Simulation summary

## Sb2PCl [P3m1], at p = 6 GPa
LAK results
average DOS within approximately ±0.4 eV of the Fermi level: 0.281 states/eV per atom

## VHf2TaO8 [P2/m]
GGA-PBE results
remark: doubtful
average DOS within approximately ±0.4 eV of the Fermi level: 0.340 states/eV per atom
spin polarisation near the Fermi level: 80.42 %

## Re2WTiTe8 [Pm], at p = 1.5 GPa
DFT-LDA results
average DOS within approximately ±0.4 eV of the Fermi level: 0.448 states/eV per atom

## L10 PtFe [P4/mmm]
PW91 results
average DOS within approximately ±0.4 eV of the Fermi level: 1.044 states/eV per atom
largest on-site spin moment: 2.955 μB
lab value: ordered moment 2.8 μB (for Fe, by neutron diffraction, on a bulk sample)

## YCo3 [R-3m]
r2SCAN meta-GGA results
average DOS within approximately ±0.4 eV of the Fermi level: 1.024 states/eV per atom
spin polarisation near the Fermi level: -65.80 %
largest on-site spin moment: 1.678 μB
lab value: ordered moment 0.55 μB (single crystal, for Co, polarised neutron diffraction)

## GeCO4 [P4/nbm], cell parameters taken from PbCO4
GGA-PBE results
average DOS within approximately ±0.4 eV of the Fermi level: 0.676 states/eV per atom

## Pt5Pd3Si8 [Pm]
GGA-PBEsol results
average DOS within approximately ±0.4 eV of the Fermi level: 0.254 states/eV per atom

## Sb [P4/mmm]
PW91 results
average DOS within approximately ±0.4 eV of the Fermi level: 0.534 states/eV per atom

## Hg4Ga4SSe7 [P3m1], at p = 2 GPa
rev-vdW-DF2 results
average DOS within approximately ±0.4 eV of the Fermi level: 0.470 states/eV per atom

## rock-salt ZrN [Fm-3m]
GGA-PBE results
average DOS within approximately ±0.4 eV of the Fermi level: 0.311 states/eV per atom

## Ru3O8 [Cmmm]
DFT-LDA results
average DOS within approximately ±0.4 eV of the Fermi level: 0.509 states/eV per atom

## Sn2W2Se5Te3 [P3m1]
GGA-PBEsol results
average DOS within approximately ±0.4 eV of the Fermi level: 0.320 states/eV per atom

## Ti4GeSi7 [C2], +2.4% uniaxial deformation along [001]
GGA-PBEsol results
average DOS within approximately ±0.4 eV of the Fermi level: 0.392 states/eV per atom

## CaFe2O4 [P-1]
GGA-PBE results
remark: not the ground state
average DOS within approximately ±0.4 eV of the Fermi level: 0.635 states/eV per atom
spin polarisation near the Fermi level: -4.84 %
largest on-site spin moment: 2.655 μB
lab value: CaFe2O4 (Pnma): ordered moment 4 μB (for Fe, 4.2 K)

## Ag3CdNiSe4 [P-43m], ferromagnetically ordered
revPBE results
average DOS within approximately ±0.4 eV of the Fermi level: 0.718 states/eV per atom
spin polarisation near the Fermi level: -14.85 %
largest on-site spin moment: 0.761 μB

## KYAg10 [P6/mmm], +0.8% uniaxial deformation along [1-100]
vdW-DF results
average DOS within approximately ±0.4 eV of the Fermi level: 0.414 states/eV per atom

## TiW2MoS8 [P3m1], +1.5% uniaxial deformation along [11-20]
GFN1-xTB (tight binding) results
average DOS within approximately ±0.4 eV of the Fermi level: 0.255 states/eV per atom
E(ε) − E(0): 1.870 meV atom⁻¹
tension-positive uniaxial stress: 2.257 GPa

## Fe2AsSb [Amm2]
r2SCAN meta-GGA results
average DOS within approximately ±0.4 eV of the Fermi level: 0.748 states/eV per atom
spin polarisation near the Fermi level: -37.07 %
largest on-site spin moment: 2.141 μB

## HfVTi2O8 [Cmm2], biaxially strained by -0.5% in the (100) plane
GGA-PBEsol results
remark: doubtful: the average over energy may be far from the value at the Fermi level itself, and can even change the other way
average DOS within approximately ±0.4 eV of the Fermi level: 0.282 states/eV per atom

## Mg4VN4 [P-43m], spin-unpolarized
GGA-PBEsol results
remark: doubtful
average DOS within approximately ±0.4 eV of the Fermi level: 0.418 states/eV per atom

## Nb2CN [P4/mmm]
revPBE results
remark: doubtful
average DOS within approximately ±0.4 eV of the Fermi level: 0.471 states/eV per atom

## IrNi5Cu2Al8 [Cmmm], biaxially strained by +2% in the (001) plane
GGA-PBEsol results
average DOS within approximately ±0.4 eV of the Fermi level: 0.366 states/eV per atom
E(ε) − E(0): 9.385 meV atom⁻¹
mean in-plane stress (negative in compression): 5.871 GPa

## PtSeTe [P-3m1], P-3m1 configuration, 50% heteroatomic pairs
r2SCAN+rVV10 results
average DOS within approximately ±0.4 eV of the Fermi level: 0.333 states/eV per atom

## Ni3Sb2PBr [C2]
GGA-PBEsol results
average DOS within approximately ±0.4 eV of the Fermi level: 0.524 states/eV per atom